As measured, undoped Sr3Ti2O7 (layered perovskite, I4/mmm) has a band gap of 3.2 eV. With HSE06, we obtain for an Ag atom occupying a Ti lattice site in Ruddlesden–Popper Sr₃Ti₂O₇ (10% Ag) (remark: doubtful) a calculated max. energy gap near EF of 1.785 eV and a total spin moment per cell of 1 μ_B.
With sX-LDA, we obtain for Hf substituting for Sc in Rb2YScSe4 (space group P2/m) (1 in 4) (remark: doubtful: a missing or small moment may come from starting with too little spin, or none) a calculated max. energy gap near EF of 2.075 eV, a calculated energy gap between occupied and unoccupied states of 0.000 eV, a total spin moment per cell of 0.000 μ_B and a highest spin magnetic moment among all atomic sites of 0.000 μ_B.
With PBEsol+U, we obtain for a Zn atom occupying a Ga lattice site (site 1 of 2) in Ga₃AlSb₄ (gallium aluminum antimonide) (space group P-4m2, #115) (1 in 12) a calculated max. energy gap near EF of 0.260 eV and a calculated energy gap between occupied and unoccupied states of 0.000 eV.
With B1WC, we obtain for a neutral I vacancy in ZrVI6 (space group P-31m) (24-atom cell) (remark: not the ground state; doubtful) a calculated max. energy gap near EF of 0.842 eV.
With r2SCAN+rVV10, we obtain for GaAlSb₂ (gallium aluminum antimonide) (space group Pmm2, #25) a calculated max. energy gap near EF of 0.914 eV and a calculated energy gap between occupied and unoccupied states of 0.914 eV.
With HSE06, we obtain for a Ga atom occupying a Ge lattice site (site 2 of 2) in SnGe₂Si₅ (space group Pmm2, #25) (1 in 8) a calculated max. energy gap near EF of 0.694 eV and a calculated energy gap between occupied and unoccupied states of 0.000 eV.
Calculations on Ga₁₆BiSe₁₅ (gallium bismuth selenide) (space group P3m1, #156) with HSE06+D3(BJ) (remark: doubtful) yield a calculated max. energy gap near EF of 1.537 eV.
With TASK, we obtain for a neutral Zn interstitial in ZnSbI (space group Cmcm, #63) (30-atom cell) a calculated max. energy gap near EF of 1.325 eV and a calculated energy gap between occupied and unoccupied states of 1.325 eV.
With MS1, we obtain for ZrTiFe₂Ir₂Al₂ (space group P-4m2, #115) a calculated max. energy gap near EF of 0.936 eV and a calculated energy gap between occupied and unoccupied states of 0.936 eV.
With HISS, we obtain for a Se atom occupying a S lattice site in Pd₂AgS₃ (palladium silver sulfide) (space group P-3m1, #164) (1 in 18) a calculated max. energy gap near EF of 0.892 eV and a calculated energy gap between occupied and unoccupied states of 0.892 eV.
With DD-r2SCANH, we obtain for a neutral Te-on-Cd antisite defect (site 3 of 4) in Cd₄Se₃Te (space group Pm, #6) (32-atom cell) a calculated max. energy gap near EF of 1.051 eV, a calculated energy gap between occupied and unoccupied states of 1.051 eV, a total spin moment per cell of 2 μ_B and a highest spin magnetic moment among all atomic sites of 0.655 μ_B.
With HSE06, we obtain for a Ga atom occupying an In lattice site in pyrochlore-type In₂Si₂O₇ (1 in 8) a calculated max. energy gap near EF of 3.581 eV and a calculated energy gap between occupied and unoccupied states of 3.581 eV.
In the lab, MoO3 (orthorhombic alpha-MoO3, Pnma) shows a band gap of 3.2 eV. Calculations on MoO3 (space group Pnna) with HSE06 yield a calculated max. energy gap near EF of 3.087 eV and a calculated energy gap between occupied and unoccupied states of 3.087 eV.
Calculations on a neutral W-site vacancy in MnWO₄ (manganese tungsten oxide) (space group Cmcm, #63) (36-atom cell) with WC (remark: not the ground state; doubtful) yield a calculated max. energy gap near EF of 0.668 eV.
With LDA, we obtain for a Rh atom occupying a Bi lattice site (site 2 of 2) in SrBi₂O₄ (strontium bismuth oxide) (space group C2/m, #12) (1 in 8) (remark: doubtful) a calculated max. energy gap near EF of 0.725 eV.
Calculations on a Ga atom occupying an In lattice site (site 1 of 2) in MgIn₂HfO₆ (magnesium indium hafnium oxide) (space group R3, #146) (1 in 8) with HSE06 yield a calculated max. energy gap near EF of 4.299 eV and a calculated energy gap between occupied and unoccupied states of 4.299 eV.
Experimentally, SnCl2 (Pnma) has a band gap of 3.9 eV. With PBE0-1/3, we obtain for SnCl2 (space group C2/m) a calculated max. energy gap near EF of 4.184 eV and a calculated energy gap between occupied and unoccupied states of 4.184 eV.
In experiments on ZnSnO3 (R3c), the band gap is 3.4 eV. Calculations on LiNbO3-type ZnSnO₃ (space group R3c, #161) with DD-RSH-CAM yield a calculated max. energy gap near EF of 4.540 eV and a calculated energy gap between occupied and unoccupied states of 4.540 eV.
As measured, undoped Mg2SiO4 (forsterite, Pnma) has a band gap of 8.7 eV (300 K, normal-incidence specular reflectance). Calculations on Ta substituting for Mg (4-fold site) in Mg2SiO4 (space group Cmc21) (1 in 12) with HSE06 yield a calculated max. energy gap near EF of 2.992 eV, a calculated energy gap between occupied and unoccupied states of 2.669 eV, a total spin moment per cell of 1 μ_B and a highest spin magnetic moment among all atomic sites of 0.555 μ_B.
Calculations on Bi substituting for V in CaV2O6 (space group C2/m) (1 in 6) with revM06 yield a calculated max. energy gap near EF of 5.943 eV and a calculated energy gap between occupied and unoccupied states of 5.943 eV.
Calculations on a S atom occupying a N lattice site (next to 6 Y) in YScN₂ (yttrium scandium nitride) (space group P-3m1, #164) (1 in 24) with HSE06 yield a calculated max. energy gap near EF of 0.830 eV and a calculated energy gap between occupied and unoccupied states of 0.000 eV.
Calculations on a Si atom occupying a Ge lattice site in GeSH₂ (space group Cm, #8) (1 in 9) with HSE06 yield a calculated max. energy gap near EF of 2.826 eV and a calculated energy gap between occupied and unoccupied states of 2.826 eV.
With DD-r2SCANH, we obtain for a neutral Al-on-Sc antisite defect (site 2 of 2) in YSc₄AlN₆ (yttrium scandium aluminum nitride) (space group P2/m, #10) (24-atom cell) a calculated max. energy gap near EF of 1.652 eV and a calculated energy gap between occupied and unoccupied states of 1.652 eV.
With PBE0, we obtain for a Cd atom occupying a Tl lattice site in TlHgAsS₃ (space group Cmce, #64) (25% Cd) a calculated max. energy gap near EF of 0.271 eV and a calculated energy gap between occupied and unoccupied states of 0.000 eV.
Calculations on a neutral As-site vacancy in GaAsS₃Se (space group P1, #1) (36-atom cell) with r2SCAN yield a calculated max. energy gap near EF of 0.836 eV and a calculated energy gap between occupied and unoccupied states of 0.458 eV.
In experiments on undoped MgGeO3 (Pbca), the optical gap is 5.68 eV (polycrystal, 295 K, diffuse reflectance). Calculations on Fe substituting for Ge in post-perovskite MgGeO3 (space group Cmcm) (1 in 6) with GW (G0W0@r2SCAN) (remark: doubtful: the run may have ended in a false, metastable or unconverged electronic or spin state) yield a calculated max. energy gap near EF of 2.164 eV and a calculated energy gap between occupied and unoccupied states of 2.164 eV.
In experiments on SnSe2 (P-3m1), the band gap is 1.0 eV (1T layered hexagonal (trigonal), optical absorption). With SCAN0, we obtain for 1T-SnSe₂ (space group P-3m1, #164) a calculated max. energy gap near EF of 2.096 eV and a calculated energy gap between occupied and unoccupied states of 2.096 eV.
With TASK, we obtain for a neutral Ge-on-Si antisite (site 2 of 5) in GeSi5 (space group P63mc) (48-atom cell) a calculated max. energy gap near EF of 0.793 eV and a calculated energy gap between occupied and unoccupied states of 0.793 eV.
Calculations on a Sb atom occupying a Te lattice site (site 1 of 2) in Cu₂ZnSiSTe₃ (space group Cm, #8) (1 in 12) with PBEsol yield a calculated max. energy gap near EF of 0.204 eV and a calculated energy gap between occupied and unoccupied states of 0.000 eV.
With PBEsol, we obtain for S substituting for O (site 1 of 4) in K3V5O14 (space group P31m) (1 in 28) a calculated max. energy gap near EF of 1.742 eV and a calculated energy gap between occupied and unoccupied states of 1.742 eV.
Calculations on Li3RhH4 (space group Cmcm) with LDA yield a calculated max. energy gap near EF of 0.361 eV and a calculated energy gap between occupied and unoccupied states of 0.361 eV.
With evGW0@r2SCAN, we obtain for ScGa₂Al₃N₆ (scandium gallium aluminum nitride) (space group P3m1, #156) a calculated max. energy gap near EF of 4.476 eV and a calculated energy gap between occupied and unoccupied states of 4.476 eV.